rhombohedral FeF$_{3}$ (No. 155) | r2SCAN+U | V/N: 12.0 Å^3/atom [experimental value: FeF3 (R-3c): volume = 12.98 Å³/atom (diffraction)]
anti-Ruddlesden-Popper Ca4Sb2O (I4/mmm) | r2SCAN+rVV10 | density: 3.95 g cm⁻³ | decomposition energy (negative if stable): -84 meV per atom | cohesive energy per atom: 4.35 eV per atom
Mn7Co6Al7 (P4/mmm) | DFT-r2SCAN | E$_{form}$: -0.34 eV per atom
cubic MnFe$_{6}$PtN$_{2}$ (No. 225) | DFT-r2SCAN | maximum local magnetic moment: 3.72 μ_B | net magnetization: 2.06 T | abs(P(E$_{F}$)): 74 % | ferromagnetic stabilization energy relative to the lowest competing magnetic order: 59 meV per magnetic atom